Computed values

Formula & Symmetry & System & Method & Remark & Result & measured \\
\hline
TaMo3 & Fm-3m & - & SCAN & doubtful: it includes the strain energy of another functional's geometry & formation energy per atom -0.13 eV per atom & - \\
Ti2Ta2GeSi & P4mm & - & SevenNet-l3i5 (machine-learned potential) & - & G_H 64.30 GPa; aggregate Young's modulus Y (VRH) 173.1 GPa; C11 220.9 GPa; C12 185.8 GPa; C13 142.2 GPa; C33 310.1 GPa & - \\
Cr4BC & P4/nbm & periodic 1/1 multilayer & HSE12 & - & DOS near E_F (about ±0.4 eV) 0.433 states/eV per atom & - \\
Zr4TaWAu2 & P4/mmm & 1 + 1 superlattice & r²SCAN & - & crystallographic density D_x 11.88 g/cm³; ⟨d_NN⟩ 2.924 Å; cell length a 4.831 Å; lattice parameter c 6.728 Å; avg. distance from W to its 8 NNs 2.904 Å; avg. distance from Ta to its 8 NNs 2.904 Å & - \\
Cd2TaN3 & Cmc2_1 & - & MVS & - & calculated energy band gap 1.74 eV & - \\
Ba8PbGeP2 & P4/mmm & periodic 1/1 multilayer & SG4 & - & DOS near E_F (about ±0.4 eV) 0.617 states/eV per atom & - \\
LaSO & Cmce & - & r²SCAN & - & cell length a 13.25 Å; b-axis length 5.944 Å; lattice parameter c 5.939 Å; crystallographic density D_x 5.308 g/cm³; ⟨d_NN⟩ 2.289 Å; average distance from S to the nearest atom 2.093 Å & a = 13.215, b = 5.943, c = 5.938 Å (diffraction, on the paper's own axes) \\
AgSb & Pmma & - & GGA-PBEsol & - & formation energy per atom 0.06 eV per atom & - \\